DFT results

In experiments on MnZn3 (α), the ordered moment is 2.5 μB (for Mn, neutron diffraction). r2SCAN meta-GGA predicts that L12 MnZn3 (Pm-3m) has a maximum magnetic moment on an individual atom of 3.55 Bohr magnetons, a net magnetization of 0.00 T, an absolute DOS spin polarization at E_F of 0.00 % and a magnetic energy difference ΔE = E_other − E_FM (lowest-energy other order) of -39 meV per magnetic atom.

In experiments on YMn2Ge2 (I4/mmm), the ordered moment is 2.23 μB (for Mn, 2 K, neutron powder diffraction). r2SCAN meta-GGA gives YMn2Ge2 (I4/mmm) a maximum magnetic moment on an individual atom of 3.54 Bohr magnetons, a net magnetization of 0.00 T, an absolute DOS spin polarization at E_F of 0.00 % and a magnetic energy difference ΔE = E_other − E_FM (lowest-energy other order) of -52 meV per magnetic atom.

r2SCAN meta-GGA gives rhombohedral Fe7Ti3O15 (R-3) (remark: the magnetic order is undecided) a maximum magnetic moment on an individual atom of 3.72 Bohr magnetons, a net magnetization of 0.55 T and a magnetic energy difference ΔE = E_other − E_FM (lowest-energy other order) of -183 meV per magnetic atom.

HSE06 hybrid DFT gives tetragonal SrV4O9 (P4/n) a maximum magnetic moment on an individual atom of 0.68 Bohr magnetons, a net magnetization of 0.00 T and a magnetic energy difference ΔE = E_other − E_FM (lowest-energy other order) of -7 meV per magnetic atom.

r2SCAN+rVV10 predicts that monoclinic Y2GaSn (P21/m) (remark: the magnetic order is undecided) has a maximum magnetic moment on an individual atom of 0.06 Bohr magnetons, a net magnetization of 0.04 T, an absolute DOS spin polarization at E_F of 14 % and a magnetic energy difference ΔE = E_other − E_FM (lowest-energy other order) of 2 meV per magnetic atom.

r2SCAN+rVV10 gives triclinic CrIn3Al8Sb12 (P1) (remark: the magnetic order is undecided) a maximum magnetic moment on an individual atom of 3.40 Bohr magnetons, a net magnetization of 0.05 T, an absolute DOS spin polarization at E_F of 100 % and a magnetic energy difference ΔE = E_other − E_FM (lowest-energy other order) of 1 meV per magnetic atom.

r2SCAN meta-GGA predicts that CrTaO4 (I41md) has a maximum magnetic moment on an individual atom of 2.40 Bohr magnetons, a net magnetization of 0.00 T and a magnetic energy difference ΔE = E_other − E_FM (lowest-energy other order) of -3 meV per magnetic atom.

r2SCAN meta-GGA gives Sc4V23Ge24Sb (C2) a maximum magnetic moment on an individual atom of 0.40 Bohr magnetons, a net magnetization of 0.00 T and an absolute DOS spin polarization at E_F of 4 %.

r2SCAN meta-GGA gives ScMoO4 (P2/c) a maximum magnetic moment on an individual atom of 0.43 Bohr magnetons, a net magnetization of 0.00 T and a magnetic energy difference ΔE = E_other − E_FM (lowest-energy other order) of -5 meV per magnetic atom.

r2SCAN meta-GGA gives orthorhombic FeCo2B (Pnma) a maximum magnetic moment on an individual atom of 2.79 Bohr magnetons, a net magnetization of 1.70 T and an absolute DOS spin polarization at E_F of 55 %.

r2SCAN meta-GGA gives Ag2FeSnSe4 (Pmn21) a maximum magnetic moment on an individual atom of 3.33 Bohr magnetons, a net magnetization of 0.00 T and a magnetic energy difference ΔE = E_other − E_FM (lowest-energy other order) of -11 meV per magnetic atom.

r2SCAN meta-GGA predicts that rhombohedral Ca3ScCrO6 (R-3c) has a maximum magnetic moment on an individual atom of 2.31 Bohr magnetons, a net magnetization of 0.00 T and a magnetic energy difference ΔE = E_other − E_FM (lowest-energy other order) of -14 meV per magnetic atom.

r2SCAN meta-GGA predicts that tetragonal U2IrC2 (I4/mmm) has a maximum magnetic moment on an individual atom of 1.15 Bohr magnetons, a net magnetization of 0.40 T, an absolute DOS spin polarization at E_F of 64 % and a magnetic energy difference ΔE = E_other − E_FM (lowest-energy other order) of 25 meV per magnetic atom.

HSE06 hybrid DFT predicts that tetragonal LiNiNbO4 (P4322) (remark: the magnetic order is undecided) has a maximum magnetic moment on an individual atom of 1.72 Bohr magnetons and a net magnetization of 0.31 T.

r2SCAN meta-GGA gives monoclinic Eu2SiS4 (P21/m) a maximum magnetic moment on an individual atom of 6.88 Bohr magnetons, a net magnetization of 0.98 T and a magnetic energy difference ΔE = E_other − E_FM (lowest-energy other order) of 2 meV per magnetic atom.

DFT (PBEsol) gives Sr5Bi3 (P63/mcm) (remark: the magnetic order is undecided) a maximum magnetic moment on an individual atom of 0.05 Bohr magnetons, a net magnetization of 0.03 T and an absolute DOS spin polarization at E_F of 9 %.

r2SCAN+U predicts that Lu7ScW8O32 (C2) (remark: the magnetic order is undecided) has a maximum magnetic moment on an individual atom of 0.40 Bohr magnetons, a net magnetization of 0.00 T and a magnetic energy difference ΔE = E_other − E_FM (lowest-energy other order) of -2 meV per magnetic atom.

r2SCAN meta-GGA predicts that orthorhombic Y3CuO (Cmcm) (remark: the magnetic order is undecided) has a maximum magnetic moment on an individual atom of 0.07 Bohr magnetons, a net magnetization of 0.06 T and an absolute DOS spin polarization at E_F of 30 %.

r2SCAN meta-GGA predicts that rhombohedral Nd2Fe4Ir13 (R3m) (remark: 4f moments left out) has a maximum magnetic moment on an individual atom of 3.40 Bohr magnetons, a net magnetization of 0.00 T, an absolute DOS spin polarization at E_F of 0.00 % and a magnetic energy difference ΔE = E_other − E_FM (lowest-energy other order) of -41 meV per magnetic atom.

r2SCANh predicts that MnGa26N27 (Fm-3m) (remark: the magnetic order is undecided) has a maximum magnetic moment on an individual atom of 3.64 Bohr magnetons and a net magnetization of 0.09 T.

r2SCAN+rVV10 predicts that monoclinic LuMoO4 (P2/c) has a maximum magnetic moment on an individual atom of 0.45 Bohr magnetons, a net magnetization of 0.00 T and a magnetic energy difference ΔE = E_other − E_FM (lowest-energy other order) of -10 meV per magnetic atom.

r2SCAN meta-GGA predicts that rhombohedral AlVO3 (R-3) (remark: the magnetic order is undecided) has a maximum magnetic moment on an individual atom of 1.46 Bohr magnetons and a net magnetization of 0.00 T.

r2SCAN meta-GGA predicts that Sr2CoReO6 (I4/m) has a maximum magnetic moment on an individual atom of 2.54 Bohr magnetons, a net magnetization of 0.00 T, an absolute DOS spin polarization at E_F of 0.00 % and a magnetic energy difference ΔE = E_other − E_FM (lowest-energy other order) of -5 meV per magnetic atom.

r2SCAN meta-GGA predicts that orthorhombic Fe5Al6 (Immm) has a maximum magnetic moment on an individual atom of 2.47 Bohr magnetons, a net magnetization of 0.00 T, an absolute DOS spin polarization at E_F of 0.00 % and a magnetic energy difference ΔE = E_other − E_FM (lowest-energy other order) of -16 meV per magnetic atom.